{"compound": "A15 trimolybdenum silicide", "space_group": "Pm-3n, no. 223", "method": "PET-OMat-S (machine-learned potential)", "cell volume per atom [A^3/atom]": 14.7, "expt.": "volume = 14.64 Å³/atom (diffraction)"}
{"compound": "Hf4Cr2ZnCd", "space_group": "Pmmm", "system": "2 + 2 superlattice", "method": "HSE06", "cell volume per atom [A^3/atom]": 18.4}
{"compound": "NbWFe2Co8", "space_group": "P-4m2, no. 115", "system": "1 + 1 superlattice", "method": "PET-OMat-S (machine-learned potential)", "cell volume per atom [A^3/atom]": 12.0}
{"compound": "hcp Pd", "space_group": "P63/mmc", "method": "r2SCAN", "cell volume per atom [A^3/atom]": 15.0, "expt.": "Pd (Fm-3m): volume = 14.71 Å³/atom (diffraction)"}
{"compound": "vanadium digermanide", "space_group": "I4/mmm, no. 139", "method": "PBEsol", "cell volume per atom [A^3/atom]": 14.3}
{"compound": "MgHfZrIn", "space_group": "Pmma, no. 51", "system": "1 + 1 superlattice", "method": "HSE06", "cell volume per atom [A^3/atom]": 21.6}
{"compound": "VCrSnC", "space_group": "P-3m1, no. 164", "method": "PBEsol", "cell volume per atom [A^3/atom]": 12.8}
{"compound": "SnMoO4", "space_group": "I41md", "method": "PBEsol", "cell volume per atom [A^3/atom]": 11.8}
{"compound": "FeB-type titanium monosilicide", "method": "r2SCAN", "cell volume per atom [A^3/atom]": 14.8}
{"compound": "TaNbPd", "space_group": "P4/mbm, no. 127", "system": "1 + 1 superlattice", "method": "LDA", "cell volume per atom [A^3/atom]": 16.7}
{"compound": "Y6Ru4ZnCd", "space_group": "P4/mmm, no. 123", "system": "1 + 1 superlattice", "method": "r2SCAN", "cell volume per atom [A^3/atom]": 21.2}
{"compound": "Li2MnCl4", "space_group": "Cmmm, no. 65", "method": "SevenNet-l3i5 (machine-learned potential)", "cell volume per atom [A^3/atom]": 20.3}